Computed values

tetragonal Hf₃Si₂ (P4/mbm, #127) by r²SCAN => a-axis lattice constant 6.991 Å, lattice parameter c 3.659 Å, volumetric mass density 10.99 g/cm3, mean nearest-neighbor separation 2.618 Å, minimum interatomic distance 2.445 Å [lab value: a = 6.982 Å (powder, Debye-Scherrer X-ray diffraction), density = 10.92 g/cm³ (U3Si2 type)]
rock-salt LaAs (001) (Fm3̄m, #225), 12.4 Å film by PBE+SOC => vacuum work function 3.66 eV
RuIr2NiSi8 (P2/m) by PBE => calculated energy gap 0.00 eV
monoclinic Sc₂AlN₃ (P2/m, #10) by PBE => a-axis lattice constant 5.400 Å, lattice constant b 3.106 Å, lattice parameter c 7.606 Å, interaxial angle β in the conventional cell 90.33 degrees
alpha-SnS (010), 6.0 Å film by PBE => E_vac − E_VBM 5.15 eV [lab value: SnS (Pnma): ionisation energy = 4.71 eV (single crystal, 300 K, XPS)]
rhombohedral Li₂Sr₆SbAsO₁₂ (R3̄, #148) by PBEsol => electron band mass 0.43 m0
monoclinic ordered W₀.₅Mo₀.₅STe (Cm, #8) by r2SCAN+D3(BJ) => electron band mass 0.56 m0
monoclinic ordered HfMo₀.₅W₀.₅O₅ (Cm, #8), Zr incorporated on the Hf sublattice (Zr_{Hf}) (site 2 of 2), 1 in 4 by PW91 (remark: doubtful: the average over energy may be far from the value at the Fermi level itself, and can even change the other way) => electronic DOS in a window of about ±0.4 eV centered on the Fermi energy 0.027 states/eV per atom
orthorhombic CsI₃ (001) (Pnma, #62), 5.2 Å film by MS2 (remark: doubtful: it includes the strain energy of another functional's geometry) => surface formation energy 0.07 J m⁻²
monoclinic Y₃GaSc₆N₁₀ (Pm, #6) by PBEsol => alloy formation enthalpy from the C2/m parent compounds Y₂Sc₃N₅ and Ga₂Sc₃N₅ 22.54 meV atom⁻¹
rhombohedral Zr₂Rh₂BiSb (112̄0) (R3m, #160), 9.0 Å film by HSE06@PBE => conduction band minimum below the vacuum level 3.54 eV
ZrTiN2 (Pmmn), neutral Ti vacancy, 32-atom cell, from the pure elements by PBEsol => defect formation enthalpy ΔHf 3.77 eV